{"formula": "CoFe2O4", "sg": "Fd-3m", "case": "+1.5% biaxial strain in the (001) plane, other dimensions held", "xc": "LAK", "net magnetic moment μ [μ_B/atom]": 1.86, "experiment": "unstrained CoFe2O4 (inverse spinel, Fd-3m): saturation moment per atom = 0.529 μB (extrapolated to 0 K)"}
{"formula": "zinc blende cadmium selenide", "sg": "F-43m", "case": "biaxial ε∥ = +0.75%, (111) plane", "xc": "GW (G0W0@PBE)", "calculated direct band gap [eV]": 1.200, "experiment": "unstrained CdSe (zincblende, F-43m): band gap = 1.7 eV (300 K)"}
{"formula": "ordered W0.25Mo0.75Te2", "sg": "Pmm2", "case": "biaxial ε∥ = +1.6%, (010) plane", "xc": "DFT-LDA", "directionally averaged hole effective mass (harmonic mean) [m_e]": 1.227}
{"formula": "AgAuO (silver gold oxide)", "sg": "P4/mmm", "case": "at 2.5 GPa", "xc": "PET-OMAD-S (machine-learned potential)", "V/N [Å³ per atom]": 15.3}
{"formula": "ordered Ba0.5Ca0.5SnO3", "sg": "Fm-3m", "case": "cell parameters taken from BaCaTi2O6", "xc": "GGA-PBEsol", "average nearest-neighbour interatomic distance [angstrom]": 2.122, "mean distance between the tin site and the 6 closest atoms [angstrom]": 1.960}
{"formula": "B4 zinc oxide", "xc": "GGA-PBE", "heat of formation [eV atom⁻¹]": -1.44, "experiment": "formation enthalpy = -83.17 kcal/mol (powder, 298 K, inactive, BET 0.5 m2/g)"}
{"formula": "PtBi2", "sg": "P-3m1", "xc": "LAK", "calculated E_gap [eV]": 0.00, "experiment": "PtBi2 (Pa-3): band gap = 0 eV (a metal, no gap)"}
{"formula": "vacancy-ordered double perovskite cesium hexachloroplatinate", "sg": "Fm-3m", "case": "biaxial ε∥ = +0.75%, (001) plane", "xc": "CHGNet 0.3.0 (machine-learned potential)", "E(ε) − E(0) [meV per atom]": 0.163, "direction-averaged in-plane stress σip (positive for tension) [GPa]": 0.104}
{"formula": "Nb4C3Hf", "sg": "P63/mmc", "case": "+3% biaxial strain in the (0001) plane, other dimensions held", "xc": "GGA-PBEsol", "D(E) averaged from about 0.4 eV below to about 0.4 eV above EF [states/eV per atom]": 0.638, "E(ε) − E(0) [meV per atom]": 38.58, "direction-averaged in-plane stress σip (positive for tension) [GPa]": 14.97}
{"formula": "Nb2VN3", "sg": "C2/m", "case": "+1% biaxial strain in the (001) plane", "xc": "GGA-PBEsol", "D(E) averaged from about 0.4 eV below to about 0.4 eV above EF [states/eV per atom]": 0.303, "E(ε) − E(0) [meV per atom]": 3.917, "direction-averaged in-plane stress σip (positive for tension) [GPa]": 6.534}
{"formula": "KI", "sg": "Fm-3m", "xc": "PW91", "V/N [Å³ per atom]": 46.1, "experiment": "volume = 44.09 Å³/atom (diffraction)"}
{"formula": "molybdenum diselenide (MoSe2)", "case": "isolated sheet, uniaxial strain εyy = +2.4%, y in-plane and ⊥ shortest lattice vector", "xc": "TPSS", "remark": "without LO-TO splitting", "top zone-centre optical mode [cm^-1]": 347}